Simulation summary

A (100)-oriented surface of Zr4CoAu [I422, #97] (10.0 Å film) was studied in DFT (PBE), where its density of electronic states g(E) within roughly 0.2 eV on either side of the Fermi level equals 1.396 states/eV per atom.
Within SevenNet-0 (machine-learned potential), a neutral O vacancy (V_O) (site 3 of 3) in Ruddlesden–Popper Sr3Ti2O7 (48-atom cell, from the pure elements) is found to have a formation enthalpy of 4.52 eV.
Within DFT (PBEsol), a (11-20)-oriented surface of LaNi2Si [R-3m, #166] (8.0 Å film) is found to have a density of electronic states g(E) within roughly 0.2 eV on either side of the Fermi level of 0.806 states/eV per atom.
A neutral Ga vacancy (site 1 of 2) in YGa2N3 [P3m1] (24-atom cell) was studied in r2SCAN meta-GGA, where its total spin magnetic moment of the cell equals 3 Bohr magnetons and its largest local magnetic moment (spin contribution) equals 0.640 Bohr magnetons.
Within MACE-MPA-0 (machine-learned potential), LuGaAl6O12 [R3, #146] is found to have a Hill shear modulus of 111.3 GPa, a VRH-averaged elastic modulus E of 283.6 GPa, a largest normal-mode wavenumber at the simulation cell's Brillouin-zone center of 770.4 cm^-1 and a ΔE_mix vs. R-3 GaAl3O6 and R-3 LuAl3O6 of -2.240 meV/atom.
Within PET-MAD-S 1.6 (machine-learned potential), TiTa3C3 [R3m, #160] is found to have an atomic volume of 12.0 Å³/atom.
A freestanding sheet of tolbachite (CuCl2) [C2/m, #12] (1 layer) was studied in PBE+D3(BJ), where its heat of formation equals -0.51 eV atom⁻¹.
A (010)-oriented surface of HfTiVN3 [Imm2, #44] (4.4 Å film) was studied in DFT (PBE) (remark: doubtful), where its largest local magnetic moment (spin contribution) equals 0.756 Bohr magnetons.
A (010)-oriented surface of InGaAlAs3 [Imm2, #44] (4.2 Å film) was studied in RPBE, where its ionization potential (IP) equals 5.14 eV.
LiBiO3 [R-3c, #167] was studied in DFT (PBEsol), where its heat of formation equals -1.25 eV atom⁻¹.
Within revTPSS, neutral antisite Zn on the As sublattice (Zn_As) (next to 1 Sn and 3 Zn) in ZnSnAs2 [R3m, #160] (28-atom cell, from the pure elements) (remark: doubtful: it includes the strain energy of another functional's geometry) is found to have a formation enthalpy of 2.02 eV.
Within PBE+D3(BJ), a freestanding sheet of SrZrTe6 [Amm2, #38] (2 layers) is found to have a density of electronic states g(E) within roughly 0.2 eV on either side of the Fermi level of 0.357 states/eV per atom.
A Cl-for-O substitution (Cl_O) (6-fold site) in double perovskite Sr2NiWO6 [I4/m, #87] (1 in 18) was studied in DFT (PBEsol) (remark: doubtful), where its theoretical largest energy gap near the Fermi level equals 0.643 eV and its theoretical energy separation between the highest filled and lowest empty states equals 0.000 eV. In the lab, undoped Sr2NiWO6 (I4/m) shows a band gap of 3.17 eV (powder, diffuse reflectance).
Neutral interstitial N (N_i) in alpha-Ge3N4 (28-atom cell, Ge-rich) was studied in PET-OMat-S (machine-learned potential), where its formation enthalpy equals 4.28 eV.
The (001) surface of MnFe2Co2 [C2/m] (4.5 Å film) was studied in MEAM (force field), where its specific surface energy equals 2.15 J m⁻².
Within HSE06@PBE, ZrHfO4 [P-4m2, #115] (under +1% of biaxial strain in the (001) plane) is found to have a theoretical largest energy gap near the Fermi level of 6.112 eV and a theoretical energy separation between the highest filled and lowest empty states of 6.112 eV.